Calculated properties

Compound, Space group, System, Theory, Volume [Å^3/atom], measured
Ag3In3TeSe5, "Cm, no. 8", -, DFT (PBEsol), 22.4, -
rock-salt ZrN, "Fm-3m, no. 225", (111) plane strained biaxially by -1.5%, r2SCAN+D3(BJ), 11.7, unstrained ZrN (Fm-3m): volume 11.99 Å³/atom (diffraction)
Sr6AlFeO2, "Fm-3m, no. 225", -1.5% axial strain in the [111] direction, MACE-MPA-0 (machine-learned potential), 28.0, -
Al4PAsSb2, "Pmm2, no. 25", -, DFT (r2SCAN), 25.3, -
TiN2O6F2, "P-3, no. 147", -, HSE06+D3, 11.2, -
ScPb, "Cmcm, no. 63", -, DFT (r2SCAN), 25.2, -
Ba3Sr3As2PBr3, Cm, +3.6% biaxial strain in the (010) plane, DFT (r2SCAN), 37.4, -
TiNbVW, "F-43m, no. 216", (001) plane strained biaxially by +1.5%, DFT (r2SCAN), 16.1, -
Nb4C2SnS, "P-6m2, no. 187", -, HSE12+SOC, 14.6, -
CaZrSb2, "Cm, no. 8", -, hybrid DFT (HSE06), 28.5, -
K4TeSe, "P4/mmm, no. 123", -, vdW-DF3-opt2, 40.3, -
NaAlSe2, "R-3m, no. 166", -, PBEsol+D3, 20.4, NaAlSe2 (C2/c): volume 24.88 Å³/atom (diffraction)
Sr2PdAg, "R3m, no. 160", -, vdW-DF-cx, 33.8, -
In3GaAlSb5, "R3m, no. 160", -, PET-OMAD-S (machine-learned potential), 32.2, -
BaLu2S4, "Fd-3m, no. 227", -, MACE-MPA-0 (machine-learned potential), 28.8, "BaLu2S4 (Pnma): volume 24.44 Å³/atom (293 K, diffraction)"
Li2WO4, Fd-3m, -, DFT (r2SCAN), 10.7, Li2WO4 (C2/c): volume 10.36 Å³/atom (diffraction)
Cu2GeS3, "Cmc2_1, no. 36", -, DFT (PBEsol), 17.9, -
SrRu2GeAs, "I4mm, no. 107", (001) plane strained biaxially by +2%, HISS, 19.3, -
BaSrAu2, "P4/mmm, no. 123", -, MS-B86bl, 30.2, -
KHS, P21/m, -2.4% biaxial strain in the (001) plane, PET-OMAD-S (machine-learned potential), 21.4, -
Hf2Ti2O, "P4/mmm, no. 123", -, HSEsol, 15.7, -
Ge2Si7C, "R3m, no. 160", -, DFT-LDA, 18.0, -
LiLuOS, "P4/nmm, no. 129", -, DFT (r2SCAN), 15.0, -
HfSiC2, P63mc, -, PET-OMAD-S+D3(BJ) (machine-learned potential), 12.8, -